compound, symmetry, case, functional, result, expt.
Ge5Si2C3, R3m, +3.6% shear strain between [0001] and [11-20], PBE+D3(BJ), mean density of states in a window of roughly ±0.2 eV centred on E_F 0.172 states/eV per atom, -
rock-salt CdSe, -, -, PET-MAD-S 1.6 (machine-learned potential), average volume per atom 22.9 Å^3/atom, CdSe (P63mc): volume = 28.05 Å³/atom (diffraction)
Mn2P, P-62m, -, optB86b-vdW, calculated band gap 0.00 eV, "band gap = 0 eV (a metal, no gap)"
VCrI6, -, sheet, PBEsol, maximum site-projected spin moment 2.981 μ_B, -
VPt2Se4Te2, P-3m1, at 2 GPa, MS2, calculated band gap 0.00 eV, -
GeSi5, Imm2, +3.6% shear strain between [100] and [001], HSE06@PBE, calculated band gap 0.89 eV, -
KScGa8, C2/m, -, PBEsol, D_calc 5.400 g/cm3; ⟨d_NN⟩ 2.639 Å; lattice parameter a 11.38 Å; unit-cell edge length b 4.559 Å; cell length c 8.127 Å; interaxial angle β in the conventional cell 110.6 degrees, -
BaHfInSi2, Cmmm, at 0.5 GPa, r²SCAN, mean density of states in a window of roughly ±0.2 eV centred on E_F 0.348 states/eV per atom, -